Ba2LaRuO6 (barium lanthanum ruthenium oxide) (R-3, No. 148), +1.5% biaxial strain in the (0001) plane, other dimensions held by DFT (LDA) (remark: not the ground state) => calculated band gap 0.0 eV
trigonal Cd$_3$HgZn$_2$Te$_6$ (No. 156), at 1 gigapascals by DFT (r2SCAN) => calculated band gap 0.7 eV
tetragonal InAl$_3$P$_2$As$_2$ (No. 115) by DD-RSH-CAM => calculated band gap 2.0 eV
tetragonal CaRuAl$_2$ (No. 123) by PBEsol+DMFT => calculated band gap 0.0 eV
rhombohedral Ag$_8$SF$_6$ (No. 148), (10$\bar{1}$0)-plane biaxial strain: +0.5% by r2SCANh+SOC => calculated band gap 1.0 eV
monoclinic TaWCu$_2$ (No. 6) by HSE03 => calculated band gap 0.0 eV
monoclinic SbInSe$_2$Te (No. 8) by HSE06+D3(BJ) => calculated band gap 0.2 eV
orthorhombic Li$_2$In (No. 63) by DFT-PBEsol => calculated band gap 0.0 eV
wurtzite CdSe (P63mc), -1.5% biaxial strain in the (11-20) plane, other dimensions held by hybrid DFT (HSE06) => calculated band gap 1.6 eV; vs lab value: unstrained CdSe (P63mc): band gap 1.74 eV (300 K)
CsAu2RhCl6 (cesium gold rhodium chloride) (R-3, No. 148), at 6 GPa by WC => calculated band gap 1.3 eV
trigonal Ba$_3$Ga$_2$WO$_9$ (No. 164) by hybrid DFT (HSE06) => calculated band gap 4.0 eV
rhombohedral MgZn$_2$In$_2$O$_6$ (No. 160), (11$\bar{2}$0)-plane biaxial strain: -1% by DFT (r2SCAN) => calculated band gap 1.6 eV
rhombohedral Ba$_2$Cd$_3$Ag (No. 166) by rVV10 => calculated band gap 0.0 eV
monoclinic Na$_3$In$_2$GaO$_6$ (No. 12), in the Ag$_3$In$_2$GaO$_6$ lattice by hybrid DFT (HSE06) => calculated band gap 2.3 eV
tetragonal ordered In$_{0.75}$Ga$_{0.25}$As (No. 115) by HSEsol => calculated band gap 0.5 eV; vs lab value: In0.75Ga0.25As (alloy, F-43m): band gap 0.57 eV (12 K, band-to-band photoluminescence peak)
monoclinic In$_2$PbI$_4$ (No. 12) by DFT (LDA) => calculated band gap 1.5 eV